DD-PBE0 run on Sr4MgS5 (I4/mmm) finished: calculated smallest direct gap = 3.633 eV
DFT-LDA run on C6H6FNO (P2_1, No. 4) finished: calculated smallest direct gap = 3.206 eV
optPBE-vdW run on CHBr3 (P6_3, No. 173), at 3 GPa finished: calculated smallest direct gap = 3.304 eV
GW (G0W0@r2SCAN) run on AsS2 (C2/m, No. 12) finished: calculated smallest direct gap = 2.218 eV
HSE run on PbMgPF (P4/nmm) finished: calculated smallest direct gap = 1.195 eV
DSH run on MgZnBiSbN4 (Pc, No. 7), -1% biaxial strain in the (001) plane finished: calculated smallest direct gap = 2.311 eV, median optical transition energy = 5.623 eV
GW (G0W0@HSE06) run on Hf2ZrGeO8 (C2/m, No. 12) finished: calculated smallest direct gap = 4.663 eV
HSE run on Sr2PbO4 (I4/mmm, No. 139) finished: calculated smallest direct gap = 3.111 eV [experiment: Sr2PbO4 (Pbam): optical gap 1.75 eV (roughly, at room temperature, by diffuse reflectance, on a powder)]
DD-r2SCANH run on YSH (P-6m2, No. 187) finished: calculated smallest direct gap = 3.268 eV
r2SCANh run on MgPbSe2 (I-42d, No. 122) finished: calculated smallest direct gap = 2.448 eV
r2SCANh run on C10H8Br2Cl2N2Pt (P-1, No. 2), at 4 GPa finished: calculated smallest direct gap = 2.674 eV
GW (G0W0@r2SCAN) run on Ga8TeSe4S3 (P3m1), -1.6% biaxial strain in the (0001) plane finished: calculated smallest direct gap = 1.477 eV
HSE run on TiSi3O8 (Cmmm, No. 65) finished: calculated smallest direct gap = 3.624 eV
HSE run on AuAgCl6 (P312, No. 149), +0.75% biaxial strain in the (0001) plane finished: calculated smallest direct gap = 1.376 eV, E_strained − E_unstrained = 0.159 meV per atom, average of the two in-plane principal stresses (tension taken as positive) = 0.239 GPa
r2SCAN+D3(BJ) run on C4H5F2NO2 (P21/c) finished: calculated smallest direct gap = 6.107 eV
B3LYP run on Ba4AgYO6 (Cmcm), at 20 GPa finished: calculated smallest direct gap = 2.801 eV
rVV10 run on COTe (R3m, No. 160), +1% uniaxial strain along [11-20] finished: calculated smallest direct gap = 2.703 eV
OFR2 run on Mo2W2S7Te (P3m1, No. 156) finished: calculated smallest direct gap = 1.085 eV
SCAN0 run on Sn2PtS3Se3 (P3m1, No. 156), +1.6% biaxial strain in the (0001) plane finished: calculated smallest direct gap = 2.708 eV
revTPSS run on SbAs3Te6 (P2_1/m, No. 11), +2.4% biaxial strain in the (001) plane finished: calculated smallest direct gap = 0.492 eV
DSH run on BaZrN2 (P4/nmm, No. 129) finished: calculated smallest direct gap = 2.360 eV [experiment: smallest direct gap 1.99 eV (298 K, diffuse reflectance)]
rVV10 run on C10H8N2O2 (P2_1/c, No. 14) finished: calculated smallest direct gap = 3.072 eV
HSE06+D3(BJ) run on C8H6N2O2Se4 (P-1, No. 2), -0.8% biaxial strain in the (100) plane finished: calculated smallest direct gap = 1.356 eV, hole effective mass (harmonic mean over directions) = 0.541 m_e
HSE06+D3 run on InGaO3 (Cmc2_1, No. 36), +2% biaxial strain in the (010) plane finished: calculated smallest direct gap = 3.278 eV, E_strained − E_unstrained = 8.656 meV per atom, average of the two in-plane principal stresses (tension taken as positive) = 5.542 GPa [experiment: unstrained InGaO3 (β-Ga2O3 type, C2/m): band gap 3.3 eV (approximate)]
HSE run on PbBeZn2S4 (P3m1), on the lattice of PbBeZn2Se4 finished: calculated smallest direct gap = 1.679 eV, hole effective mass (harmonic mean over directions) = 0.542 m_e
HSE run on AuGaO2 (P6_3/mmc, No. 194) (remark: doubtful: differences from other cells or methods may come from unequal k-meshes, smearings or other settings) finished: calculated smallest direct gap = 2.765 eV
GW (G0W0@r2SCAN) run on Cs4KCuO2S (P4/mmm, No. 123) finished: calculated smallest direct gap = 2.076 eV
HSE run on Pb4H8N2S2 (C2/c, No. 15) finished: calculated smallest direct gap = 2.251 eV, hole effective mass (harmonic mean over directions) = 0.540 m_e
DFT-LDA run on wurtz-stannite MgCu2SiS4, +1% biaxial strain in the (001) plane finished: calculated smallest direct gap = 1.581 eV [experiment: unstrained MgCu2SiS4 (Pmn21): band gap 3.2 eV (powder, UV/Vis/NIR diffuse reflectance)]
HSE run on In3Al2P3Sb2 (Imm2), on the lattice of In3Al2As3Sb2 finished: calculated smallest direct gap = 0.805 eV, median optical transition energy = 4.159 eV
GGA-PBEsol run on AgCuAl2S4 (I-42m), +0.5% biaxial strain in the (001) plane finished: calculated smallest direct gap = 1.264 eV
HSE run on Pb3Sn2CdTe6 (C2/m), at 0.5 GPa finished: calculated smallest direct gap = 0.895 eV